Computed values

DFT-PBE gives SnSi2 (101) (I41/amd) (H-terminated 4.0 Å slab) an ionisation energy of 4.71 eV.
rev-vdW-DF2 gives an ultrathin sheet of ordered MoSe1.25S0.75 (Cm) (layer count 2) (remark: doubtful) an ionisation energy of 5.32 eV.
DFT (LDA) predicts that ordered Sc0.5Al0.5N (110) (P4/mmm) (12.8 Å thick film) has an ionisation energy of 3.87 eV.
PBE+D3(BJ) gives an ultrathin sheet of rhombohedral Sb2Se3 (layer count 2) an ionisation energy of 5.17 eV. In experiments on Sb2Se3 (orthorhombic, Pbnm setting, Pnma), the ionisation energy is 5.13 eV ((100) face, XPS valence band edge and secondary electron cut-off).
DFT-HSE06 gives a sheet of In2SeS (Pm) (2 layers) an ionisation energy of 6.33 eV.
rev-vdW-DF2 gives a sheet of Janus SnSSe (P3m1) (5 layers) (remark: doubtful) an ionisation energy of 6.56 eV.
PBE+D3(BJ) gives Ga2AlAs3 (010) (Cm) (18.1 Å thick film) an ionisation energy of 4.91 eV.
HSE06@PBE predicts that BaSeO3 (010) (P21/m) (11.3 Å thick film) has an ionisation energy of 7.13 eV.